First-principles data

formula, space group, case, theory, remark, result, measured
TaWB2, Amm2, -, LDA, -, volume 10.5 A^3/atom, -
ScWTcRu, F-43m, -, r²SCAN, -, mass per unit volume 11.50 g/cm^3; crystal binding energy relative to isolated atoms 6.48 eV atom⁻¹; electronic density of states at the Fermi level N(EF) 0.207 per eV per atom, -
Rb2Be2O3, P21/c, -, r²SCAN+rVV10, -, magnetic moment per atom 0.00 μB per atom, -
MgV3N4, R-3m, -, r²SCAN, -, incompressibility 244 GPa, -
K2LiNbO4, Pca21, -, r²SCAN, -, heat of formation -2.45 eV atom⁻¹, -
LiSrBr3, Cmcm, -, r²SCAN+rVV10, without LO-TO splitting, highest phonon wavenumber at q = 0 (without LO–TO splitting) 334 1/cm, -
HfRh2Be, Fm-3m, -, r²SCAN, -, volume 14.2 A^3/atom, -
Ca6Ge2Se3S5, Pm, -, r²SCAN, -, electron effective mass m* 0.34 m_e, -
potassium nitrate (KNO3), Pmmn, -, r²SCAN, -, static εr 6.9, "KNO3 (Pnma): static permittivity 4.37 (powder, 293 K, radio-frequency dielectric measurement)"
BaWO2F4, Cm, -, r²SCAN, without LO-TO splitting, highest phonon wavenumber at q = 0 (without LO–TO splitting) 966 1/cm, -
MgPt2Al, P4/mmm, -, r²SCAN, -, mass per unit volume 12.24 g/cm^3; signed distance to the hull of all other phases (positive above) -2 meV/atom; crystal binding energy relative to isolated atoms 5.19 eV atom⁻¹; electronic density of states at the Fermi level N(EF) 0.24 per eV per atom, -
SrYAl2Si2, P63/mmc, -, r²SCAN, -, magnetic moment per atom 0.00 μB per atom, -
CsTlI3, Cm, -, "the learned potential PET-MAD, at its own relaxed structure and not DFT's", -, "equilibrium volume predicted by a machine-learned interatomic potential 49.41 A^3/atom; E_f (MLIP energies, MLIP-relaxed geometries) -0.986 eV atom⁻¹; ΔE_MLIP vs. competing phases (all phases MLIP-relaxed) 67 meV/atom", -
ThZnGa, Immm, -, r²SCAN+rVV10, -, spectral bandwidth of optical hyperbolicity 0.00 eV; CIELAB chroma 2; lightness L* 79; a* value 1; CIE b* -1; lowest principal plasma energy 3.17 eV, -
SrInN, P4/nmm, "wavelength: 633, thickness: 10", "r²SCAN+rVV10, for the best-conducting or the mean polarisation", -, Epl of the lowest plasmon mode (best-conducting or average polarization) 10.77 eV; photon energy at which the interband ε2 reaches 1 for the best-conducting or the mean polarization 0.42 eV, -
In2SeS, C2/c, -, "r²SCAN+rVV10, averaged at 300 K", -, average hole effective mass 0.41 m_e, -
Li2IrPd, R-3m, -, r²SCAN, -, "line resistivity at 8 nm linewidth and 300 K (square cross-section, r2SCAN) 10.6 μΩ-cm", -
CuInSi2As4, P-42m, -, HSE, -, magnetic moment per atom 0.00 μB per atom, -
CaZnGa, P63/mmc, -, GGA-PBEsol, -, heat of formation -0.42 eV atom⁻¹, -
Hf3Cl10, C2/m, -, "r²SCAN, of the electrons alone, at long wavelengths", -, optical anisotropy Δn 0.884; index of refraction 2.050, -
ScTeBr, P21/m, -, r²SCAN+D4, -, volume 31.1 A^3/atom, -
Ba3PbS4, I4/mmm, -, r²SCAN, -, mh* along the heaviest direction 3.06 m_e; separation ΔE between the top valence band and the next lower band at the hole band edge 0.69 eV; smallest splitting between the lowest and next conduction bands near the conduction band minimum 0.00 eV; closest approach in energy of the top valence band to the next lower band around the VBM 0.55 eV, -
inverse perovskite La3InN, -, -, r²SCAN, -, heat of formation -1.02 eV atom⁻¹, -
L12 Pt3Pb, Pm-3m, -, "linear response in PBEsol, with spin-orbit coupling", -, electron-phonon coupling strength (SOC included) 0.20, -
Y2CI2, P-3m1, "temperature: 300, bands: hse06, carriers: electrons, doping: 19", strained cells' stresses (r²SCAN+rVV10), -, P-wave modulus (AMSET input) 70 GPa, -
LuHg3, Cmcm, -, r²SCAN, -, mass per unit volume 14.29 g/cm^3; signed distance to the hull of all other phases (positive above) -37 meV/atom; crystal binding energy relative to isolated atoms 1.75 eV atom⁻¹; electronic density of states at the Fermi level N(EF) 0.43 per eV per atom, -
YMgPd2, Fm-3m, -, GGA-PBEsol, -, magnetic moment per atom 0.00 μB per atom, -
TlAgHgI4, I-4, -, HSE, -, volume 48.6 A^3/atom, -
P2O3S2, R3, -, r²SCAN, -, volume 17.2 A^3/atom, P2O3S2 (I-4c2): volume 19.88 Å³/atom (diffraction)
KSb, P21/c, -, r²SCAN+rVV10, -, heat of formation -0.57 eV atom⁻¹, "formation enthalpy -82.42 kJ/mol (298.15 K, National Bureau of Standards selected value)"
Li3(NO2)(NO3)2, P1, -, r²SCAN+D4, -, heat of formation -1.01 eV atom⁻¹, -
silver tantalate (AgTaO3), P-1, -, HSE, -, calculated VBM–CBM gap 3.36 eV, -